Simulation summary

With LDA, we obtain for CrNbAs2Cl2 [P2/m] a N(E) within ~0.4 eV of EF of 0.678 states/eV per atom and a maximum local spin moment of 1.869 Bohr magnetons. With LDA (VWN), we obtain for RuCoPtAg [Pmmm] (at 4.5 GPa) a total magnetic moment per atom of 0.60 μB/atom. Calculations on monoclinic AlBN2 [Cm] (-0.5% isotropic strain within the (001) plane) with PBE (remark: doubtful) yield a harmonic mean of the directional hole effective masses of 0.948 m_e. With HSE06+D3(BJ), we obtain for rhombohedral ScTiO3 [R-3c] a total magnetic moment per atom of 0.20 μB/atom. With PBE, we obtain for tetragonal LuBiAl2O6 [P4/mmm] (at p = 7.5 GPa) a lowest optical-branch frequency at the BZ center (negative for an imaginary mode) of -251.8 1/cm. In the lab, Ag (P63/mmc) shows a = 2.93, c = 4.79 Å (diffraction). In the lab, Ag (Fm-3m) shows a density of 10.5 g/cm³ (bulk). Calculations on hcp Ag [P63/mmc] with PBEsol yield a crystallographic density Dx of 10.76 g/cm^3, an avg. NN distance rNN of 2.852 Å, an a of 2.852 Å, a cell length c of 4.728 Å and an average of the 12 shortest interatomic distances from the Ag site of 2.866 Å. With MACE-MPA-0 (machine-learned potential), we obtain for tetragonal ZrGeSi2Se8 [I-4] an elastic constant C11 of 60.28 GPa, an elastic constant C12 of 62.56 GPa, an elastic constant C13 of 38.36 GPa, an elastic constant C33 of 44.91 GPa and an elastic constant C44 of -13.66 GPa. With HSE06@PBE, we obtain for trigonal Na2LiClBr2 [P3m1] (-1% isotropic strain within the (0001) plane) a theoretical bandgap of 5.38 eV.